ordered PtS0.5Se0.5Te [P3m1] by r2SCAN+rVV10 → computed E_gap 0.00 eV
ordered Ba0.5Sr0.5O [R-3m], +0.75% shear deformation between [0001] and [11-20] by HSE06@PBE → computed E_gap 3.99 eV
AlGaZn3O6 [R3m], [0001] axis strained uniaxially by -1.5% by PBE → computed E_gap 1.59 eV
PbGeO2 [P4/nmm] by WC → computed E_gap 1.14 eV
ordered Mg0.5Cd0.5Al2O4 [F-43m] by HSE06@PBE → computed E_gap 5.12 eV
ordered Ga0.25Al0.75N [Pm] by HSE06@PBE → computed E_gap 4.90 eV [measured: Ga0.25Al0.75N (alloy, P63mc): band gap 5.2 eV (film, doped, 295 K, photoluminescence)]
VGaO4 [Cmmm] by GW (G₀W₀@PBE) → computed E_gap 1.52 eV
AuBiH4 [Cmmm], at 1.5 GPa by LDA → computed E_gap 0.00 eV
HfPtSSe3 [P3m1], +1.5% shear strain between [11-20] and [0001] by LDA → computed E_gap 0.00 eV
W3S8 [Cmmm] by PBE → computed E_gap 0.00 eV
Si5GeN8 [Pm], -1.5% biaxial strain in the (001) plane by PBE → computed E_gap 4.08 eV
rock-salt RbI [Fm-3m], at 0.5 gigapascals by HSE06@PBE → computed E_gap 4.83 eV [measured: RbI (rocksalt, Fm-3m) at ambient pressure: band gap 6.1 eV]
SnSe2, 2D sheet by LDA → computed E_gap 0.69 eV
ZrSnS4 [Cmmm], on the lattice of ZrSnSe4 by r²SCAN → computed E_gap 0.00 eV
ordered SrZr0.5Ti0.5O3 [Fm-3m] by HSE06 → computed E_gap 3.96 eV
Ga2YN3 [Cmcm] by HSE06 → computed E_gap 1.73 eV
NbYO4 [P21/c], +1.2% (001) biaxial strain by PBE → computed E_gap 2.13 eV [measured: unstrained NbYO4 (C2/c): optical gap 4.3 eV (luminescence excitation spectrum)]
cubic CsGeI3 [Pm-3m] by PBEsol → computed E_gap 0.29 eV [measured: CsGeI3 (phase not stated): band gap 1.6 eV (298 K, direct, p-type, approximate)]
MgGe2ZrO5 [P3m1], +1.5% (0001) biaxial strain, out-of-plane dimension fixed by LDA → computed E_gap 0.93 eV
AlAgCu2 [P2/m] by AM05 → computed E_gap 0.00 eV
TiSiN2O [P21] by r²SCAN → computed E_gap 2.83 eV
ordered Zr0.5Hf0.5O2 [P-4m2], +1% (001) biaxial strain by PBE → computed E_gap 4.06 eV
Al2GaN3 [C222], +2% (100) biaxial strain by PBE0@PBE → computed E_gap 4.96 eV [measured: Al2GaN3 (alloy, P63mc): band gap 4.87 eV (film, optical transmittance and reflectance)]
Fe3PdNi2 [C2/m], -1% biaxial strain in the (001) plane by WC → computed E_gap 0.00 eV
TiSrO3 [P4mm], lattice fixed to that of BaTiO3 by GW (G₀W₀@PBE) → computed E_gap 3.47 eV [measured: unstrained TiSrO3 (cubic perovskite, Pm-3m): band gap 3.18 eV]
ferroelectric TaLiO3 [R3c] by r2SCAN+rVV10 → computed E_gap 4.32 eV [measured: band gap 4.6 eV]
ordered InSe0.5S0.5 [P-6m2], +1.6% (0001) biaxial strain, out-of-plane dimension fixed by LDA (remark: doubtful: the gap is so narrow that the bands may be crossed or inverted) → computed E_gap 0.11 eV
rock-salt MgO, [110] axis strained uniaxially by +0.75% by HSE06 → computed E_gap 6.12 eV [measured: unstrained MgO (Fm-3m): band gap 7.83 eV]
CdNaP [P63mc] by PBE+D3(BJ) → computed E_gap 0.24 eV
ordered Sr0.5Ba0.5TiO3 [P4/mmm] by HSE06 → computed E_gap 3.08 eV [measured: Sr0.5Ba0.5TiO3 (alloy, Pm-3m): optical gap 3.05 eV (film, spin-coated at 5500 rpm on Si(100), annealed 850 C, reflectance Tauc plot)]
Al3NP2 [P3m1] by PBE (remark: doubtful: the gap is so narrow that the bands may be crossed or inverted) → computed E_gap 0.09 eV
SnPbY2O6 [R32] by HSE06 → computed E_gap 2.16 eV